| crystal | symmetry | system | theory | remark | result | experimental value |
|---|---|---|---|---|---|---|
| HfTiSe2Te2 | P2/m, no. 10 | ultrathin sheet, 1 layer thick | LDA | - | cleavage energy 0.36 J m⁻² | - |
| GaSe | P-6m2, no. 187 | ultrathin sheet, 1 layer thick | PBE0@PBE | - | calculated lowest direct bandgap 3.651 eV | bulk GaSe (ε, P-6m2): smallest direct gap 2.13 eV (single crystal, 4.2 K, magneto-optical absorption) |
| Sc2AlN3 | - | (10-10) film, about 8 Å thick ({211} on the underlying cubic axes) | PBEsol | - | conduction band minimum below the vacuum level 3.00 eV | - |
| InGaAl2Sb4 | P222 | Ti substituting for Al (6-fold site), 1 in 8 | PBEsol | - | density of states within about 0.4 eV of the Fermi energy 0.451 states/eV per atom | - |
| Ni2GeSi (001) | P21, no. 4 | 9.2 Å thick film | LDA | - | density of states within about 0.2 eV of the Fermi energy 0.316 states/eV per atom | - |
| Zn3S2Se | Cm, no. 8 | - | LDA | - | calculated widest band gap in the vicinity of the Fermi level 1.351 eV; calculated HOMO-LUMO gap 1.351 eV | - |
| Hf3ZrNb4N8 | P-6m2, no. 187 | substitutional B impurity at the N site (BN) (next to 3 Hf and 3 Nb), sublattice concentration 1/16 | WC | doubtful: it includes the strain energy of another functional's geometry | energy of substitution 2.51 eV | - |
| RuCoAl2 | R-3m, no. 166 | - | r2SCAN | - | density of states within about 0.4 eV of the Fermi energy 0.551 states/eV per atom | - |
| WN | P63mc, no. 186 | - | PBEsol | - | volume 11.6 A^3/atom | WN (P-6m2): volume 10.23 Å³/atom (diffraction) |
| InTeI | P21/c, no. 14 | - | revPBE+D3(BJ) | - | harmonic average of the effective mass of holes over crystal directions 0.562 mₑ | - |
| TiS | P63/mmc | (10-10) surface, 5.5 Å film | LDA | - | average nearest-neighbour interatomic distance 2.366 Å; slab thickness d between the centres of the outermost atoms 4.654 Å; shortest interatomic distance 2.347 Å | - |
| SbPO4 | P21/m, no. 11 | - | PBE+D3(BJ) | - | volume 13.5 A^3/atom | - |
| TiAl2 | Cmmm | - | WC | - | density of states within about 0.2 eV of the Fermi energy 0.440 states/eV per atom | - |
| tetragonal gamma-LiAlO2 | - | - | SevenNet-l3i5+D3(BJ) (machine-learned potential) | - | formation enthalpy -2.80 eV/atom | formation enthalpy -1190 kJ/mol, or -3.08 eV/atom (298 K, Kubaschewski's thermochemical tables) |
| Si2GeSn (11-20) | R3m, no. 160 | 6.1 Å layer with hydrogen surface passivation | PBEsol | - | conduction band minimum below the vacuum level 3.39 eV | - |
| ZrPI | - | neutral Zr vacancy (VZr) in a sheet, 36-atom simulation cell | PBEsol | - | thickness d from the bottommost to the topmost atom 3.356 Å; mean radial displacement of the defect's first coordination shell (positive outward) -0.725 Å; maximum atomic displacement in the host lattice 1.893 Å | - |
| Pb4SnS2Te3 | R-3m, no. 166 | - | PBEsol | - | lowest zone-centre optic mode frequency (negative when imaginary) -33.09 1/cm | - |
| AlSb (110) | - | 6.5 Å thick film | PBEsol | - | surface energy γ 0.66 J m⁻² | - |
| GeSi5 | Imm2, no. 44 | neutral Si vacancy (VSi) (next to 2 Ge and 2 Si), Si-rich limit, 30-atom supercell | PBEsol | - | E_f 3.14 eV | - |
| Sc2CSe (11-20) | R3m, no. 160 | 5.7 Å thick film | PBE | - | average nearest-neighbour interatomic distance 2.204 Å; slab thickness d between the centres of the outermost atoms 4.390 Å; shortest interatomic distance 1.989 Å | - |
| IrCuAl2 | Cmme, no. 67 | - | PBE+rVV10L | - | density of states within about 0.4 eV of the Fermi energy 0.081 states/eV per atom | - |
| Hf3Sb2S3 (10-10) | P-62m, no. 189 | 18.8 Å thick film | PBEsol | - | average nearest-neighbour interatomic distance 2.546 Å; slab thickness d between the centres of the outermost atoms 17.26 Å; shortest interatomic distance 2.283 Å | - |
| Hf3S2Se2Te2 | C2/m, no. 12 | ultrathin sheet, layer count 2 | rev-vdW-DF2 | - | electron work function 5.11 eV | - |
| InGaAl2N4 (010) | Cm, no. 8 | 4.8 Å thick film | PBE0@PBE | - | calculated lowest direct bandgap 2.947 eV | - |
| Ti | - | (10-10) film, about 13 Å thick | LDA | - | unit cell dimension a 2.771 Å; b-axis lattice constant 4.452 Å; average nearest-neighbour interatomic distance 2.627 Å; thickness d from the bottommost to the topmost atom 11.25 Å | - |
| ZrN | P63/mmc, no. 194 | neutral N vacancy (VN), 36-atom simulation cell | optB88-vdW | - | density of states within about 0.4 eV of the Fermi energy 0.307 states/eV per atom | - |
| Li3Bi | Immm, no. 71 | - | r2SCAN+SOC | - | volume 18.8 A^3/atom | - |
| In2GaSb3 (100) | I-4m2, no. 119 | 9.0 Å thick film | PBEsol+D3(BJ) | - | IP 4.54 eV | - |
| HfO2 | P42/nmc | (100) surface, 7.2 Å film | PBE | - | surface energy γ 0.94 J m⁻² | - |
| Mg3Zn2O5 | R-3m, no. 166 | neutral O vacancy (VO) (next to 6 Mg), 40-atom simulation cell | PBEsol | - | mean radial displacement of the defect's first coordination shell (positive outward) 0.017 Å; maximum atomic displacement in the host lattice 0.018 Å | - |
| Ti3TeS2Se3 | - | sheet | LDA | - | density of states within about 0.4 eV of the Fermi energy 0.329 states/eV per atom | - |
| Mg6As3Bi | R-3m | - | PBEsol | - | unit cell dimension a 9.154 Å; c lattice constant 10.28 Å; ρ 3.872 g/cm^3; average nearest-neighbour interatomic distance 2.678 Å; mean bond length at the Bi site for 6-fold coordination 2.919 Å | - |